First-principles data

We ran rev-vdW-DF2 on Sn4Si4C5Ge3 (P3m1) (+2.4% biaxial strain in the (0001) plane) and found that its volume is 18.1 Å³/atom.

When Sn₃SSeTe (Cm) is calculated with GGA-PBE, the volume is 29.7 Å³/atom.

We ran r²SCAN on Ag5NiSn2 (Pmm2) and found that its volume is 17.7 Å³/atom.

We ran EAM (force field) on CsCl-type nickel monoaluminide (+1% uniaxial deformation along [111]) and found that its volume is 13.4 Å³/atom. Experiment gives unstrained NiAl (Pm-3m) a volume of 11.96 Å³/atom (diffraction).

We ran PBE+D3(BJ) on HfTeSe (P3̄m1) and found that its volume is 26.3 Å³/atom.

When Al₄In₃P₃As₄ (R3m) (at 3 GPa) is calculated with PET-OMAD-S+D3(BJ) (machine-learned potential), the volume is 22.4 Å³/atom.

When inverse Heusler NiFe₂Si (at 10 GPa) is calculated with PET-OMat-S (machine-learned potential), the volume is 10.7 Å³/atom.

When LiHg (R-3m) is calculated with PET-MAD-S 1.6 (machine-learned potential), the volume is 19.6 Å³/atom. When LiHg (Pm-3m) is measured, the volume is 17.76 Å³/atom (diffraction).

We ran PBE+U on CuHgMnF6 (P-31c) and found that its volume is 14.3 Å³/atom.

When Sn₂Pb₂S₂TeSe (Pmm2) (+1% isotropic strain within the (001) plane) is calculated with PET-MAD-S 1.6 (machine-learned potential), the volume is 30.1 Å³/atom.

When WSSe (R3m) is calculated with GFN1-xTB (tight binding), the volume is 17.5 Å³/atom.

When FeSr₃Ge₂O₈ (C2/c) is calculated with PBE+U, the volume is 14.2 Å³/atom.

When SnGe₇ (R3m) is calculated with GGA-PBE, the volume is 26.1 Å³/atom.

When VTi₂WSe₈ (Cmm2) is calculated with GGA-PBEsol, the volume is 21.1 Å³/atom.

When CsW2O6 (Fd-3m) (+1% biaxial strain in the (001) plane) is calculated with PET-OMat-S (machine-learned potential), the volume is 16.4 Å³/atom.

When Hf₂PbBaO₆ (P4/mmm) is calculated with SevenNet-l3i5 (machine-learned potential), the volume is 14.6 Å³/atom.

When AlNa₂BC₂ (P6̄m2) (at 2 GPa) is calculated with RPBE, the volume is 12.8 Å³/atom.

When FeSi-type RuSi (P213) (+1.5% biaxial strain in the (110) plane) is calculated with RPBE, the volume is 13.7 Å³/atom.

When Tl₃Au (Pm3̄n) is calculated with r²SCAN, the volume is 26.9 Å³/atom.

When FeCaBaH₆ (F4̄3m) is calculated with r²SCAN, the volume is 11.7 Å³/atom.

When SnGeSeTe (Pm) is calculated with rev-vdW-DF2, the volume is 27.8 Å³/atom.

When B2 AuLu (Pm3̄m) (+2% isotropic strain within the (001) plane) is calculated with SevenNet-0 (machine-learned potential), the volume is 22.3 Å³/atom. Measurements on unstrained AuLu (Pm-3m) find a volume of 21.35 Å³/atom (diffraction).

When Sn₂S₃Se (P3m1) (-2.4% isotropic strain within the (0001) plane) is calculated with PBE+D3(BJ), the volume is 22.7 Å³/atom.

We ran r2SCAN+D3(BJ) on HfZr3O8 (P-42m) (-3% biaxial strain in the (110) plane) and found that its volume is 10.9 Å³/atom.

When RuLaSr₂O₆ (R3̄) is calculated with PW91 (remark: not the ground state), the volume is 15.1 Å³/atom.

We ran GGA-PBE on niobium phosphide (NbP) (I4₁md) (at 7.5 GPa) and found that its volume is 15.4 Å³/atom.

We ran r2SCAN+rVV10 on PdHfSi (Pnma) (at 15 GPa) and found that its volume is 14.8 Å³/atom. When PdHfSi (Pnma) at ambient pressure is measured, the volume is 16.05 Å³/atom (diffraction).

We ran PBE+D3(BJ) on Fe₂SeTe (P4/nmm) (+2% uniaxial deformation along [110]) and found that its volume is 19.0 Å³/atom.

When VZrN₂ (R3̄m) (at 6 GPa) is calculated with GGA-PBEsol, the volume is 9.9 Å³/atom.

When Ti3VC2N2 (R-3m) (-0.8% uniaxial strain along [0001]) is calculated with GGA-PBE, the volume is 9.5 Å³/atom.

When hexagonal LaBr3 (P63/m) (-1.2% biaxial strain in the (0001) plane) is calculated with GGA-PBEsol, the volume is 29.9 Å³/atom. As measured, unstrained LaBr3 (P63/m) has a volume of 30.98 Å³/atom (diffraction).

When Hf2CO (R-3m) is calculated with MACE-MPA-0 (machine-learned potential), the volume is 12.2 Å³/atom.